compound  space group  case  method  volume per atom [A^3/atom]  observed
monoclinic SnGe4SiN8  #6  -2.4% axial strain in the [100] direction  MACE-MPA-0+D3(BJ) (machine-learned potential)  13  -
orthorhombic hafnium zirconium titanium oxide (HfZrTiO6)  #44  -  MACE-MPA-0 (machine-learned potential)  11  -
tetragonal intermetallic NbAg  #123  -  WC  17  -
orthorhombic lead bismuth niobium oxide (Pb2BiNbO6)  #25  -  rev-vdW-DF2  17  -
Ag2ClBr  Imma  +3.6% biaxial strain in the (001) plane  GFN1-xTB (tight binding)  24  -
tetragonal ordered InTe0.5Se0.5  #123  -  PBEsol  25  -
AgP2SbSe6  C2  -  PBE+D3(BJ)  25  -
orthorhombic intermetallic ErCoSn  #62  -  PBE  20  volume 19.81 Å³/atom (diffraction)
cubic ordered PbSe0.75S0.25  #221  -  optB88-vdW  30  -
Hf3Zr3SiC2N3  Cm  -0.8% biaxial strain in the (001) plane  PBEsol  13  -
CaF2  Pnma  -  LDA  12  CaF2 (Fm-3m): volume 13.50 Å³/atom (100 K, diffraction)
zincblende GaN  -  -  PBE  12  GaN (P63mc): volume 11.52 Å³/atom (diffraction)
monoclinic Ni2PdRuSi2Ge2  #6  -  r2SCAN  14  -
monoclinic cobalt hafnium zirconium silicide (Co6HfZr2Si6)  #12  (001) in-plane biaxial strain of +1.6%  CHGNet 0.3.0 (machine-learned potential)  14  -
trigonal Ga2In2Se3Te  #156  -  r²SCAN+D3(BJ)  28  -
trigonal ReMoS2Te2  #156  -  PBE+D3(BJ)  20  -
tetragonal cobalt zirconium silicide (Co2ZrSi2)  #139  -2.25% axial strain in the [110] direction  r2SCAN  13  -
monoclinic ordered Sc0.8Ga0.2N  #12  (100) in-plane biaxial strain of -2%  PET-OMat-S (machine-learned potential)  11  -
Si7Ge3Sn4  R3m  at 3 GPa  PBEsol  23  -
monoclinic indium sulfide (InS)  #12  -  PBE+D3(BJ)  23  InS (Pnnm): volume 23.29 Å³/atom (diffraction)
tetragonal ordered GaP0.4As0.6  #119  -  GFN1-xTB (tight binding)  23  -
tetragonal WSi2  I4/mmm  -  r2SCAN  13  volume 13.48 Å³/atom (diffraction)
TaWMoN3  R3  -  PET-MAD-S 1.6 (machine-learned potential)  10  -
WMo3S6Se2  Pm  -  r²SCAN+D3(BJ)  19  -
tetragonal samarium terbium iron oxide (Sm3TbFe4O12)  #111  -  PBE+U  12  -
zinc-blende SiGe  F-43m  -  GFN1-xTB (tight binding)  23  -
cubic K3Bi  Fm-3m  -  PET-MAD-S 1.6 (machine-learned potential)  39  K3Bi (P63/mmc): volume 45.17 Å³/atom (diffraction)
cubic silver sulfide (Ag2S)  #224  -  PBEsol  25  Ag2S (P21/c): volume 18.90 Å³/atom (diffraction)
monoclinic titanium platinum silicide (TiPt3Si4)  #6  (001) in-plane biaxial strain of -1.5%  PET-MAD-S 1.6 (machine-learned potential)  15  -
orthorhombic yttrium scandium indium nitride (YSc2InN4)  #25  (001) in-plane biaxial strain of +0.8%  SevenNet-0 (machine-learned potential)  13  -
cubic NbHfCaRbO6  #216  -  PBEsol  13  -
tetragonal WSO6  #99  -  PW91  13  -